When In<sub>8</sub>Se<sub>5</sub>S<sub>3</sub> (#156) is calculated with HSE06@PBE, the calculated minimum direct band gap is 1.084 eV.

We ran LDA on Sc2AlGaO6 (R3) and found that its calculated minimum direct band gap is 4.691 eV.

When B1 CsH is calculated with HSE06@PBE, the calculated minimum direct band gap is 3.125 eV. As measured, it has a band gap of 4.4 eV (at zero pressure).

When Suzuki-type Li<sub>6</sub>MgCl<sub>8</sub> is calculated with PBE0, the calculated minimum direct band gap is 8.309 eV.

When B<sub>2</sub>NP (#35) (at 1.5 GPa) is calculated with HSE06@PBE, the calculated minimum direct band gap is 1.646 eV.

We ran PBE on Mo<sub>4</sub>S<sub>7</sub>Se (#8) and found that its calculated minimum direct band gap is 1.379 eV.

We ran PBEsol on KH<sub>2</sub>OCl (#63) and found that its calculated minimum direct band gap is 5.171 eV.

We ran PBE0 on cubic ZrO<sub>2</sub> (#225) (at 12 GPa) and found that its calculated minimum direct band gap is 6.391 eV. Measurements on ZrO2 (monoclinic, P21/c) at ambient pressure find a smallest direct gap of 5.3 eV (electron energy loss spectroscopy).

We ran PBEsol on NbFeBi (F-43m) (on the lattice of NbFeSb) and found that its calculated minimum direct band gap is 1.469 eV.

When trigonal Se (#154) (+0.5% biaxial strain in the (0001) plane) is calculated with PBE+D3, the calculated minimum direct band gap is 0.749 eV. Experimentally, unstrained Se (P3221) has a smallest direct gap of 1.95 eV (at an unstated temperature).

When Ga3As2Sb (Imm2) (-3% biaxial strain in the (100) plane) is calculated with HSE06@PBE, the calculated minimum direct band gap is 0.875 eV.

When InGa<sub>2</sub>N<sub>3</sub> (#186) is calculated with PBEsol+D3, the calculated minimum direct band gap is 0.581 eV.

We ran HSE06@PBE on Ca2Mg4AsBi3 (Cm) (-2.4% uniaxial strain along [001]) and found that its calculated minimum direct band gap is 1.001 eV.

We ran r2SCAN on 1T-SnS<sub>2</sub> and found that its calculated minimum direct band gap is 2.154 eV. When it is measured, the smallest direct gap is 2.88 eV (CdI2 type, single crystal, forbidden direct transitions, optical absorption).

We ran WC on K2TeCl6 (Fm-3m) (at 1 GPa) and found that its calculated minimum direct band gap is 2.582 eV.

When SnSi2O6 (C222) is calculated with PBEsol+SOC, the calculated minimum direct band gap is 3.289 eV.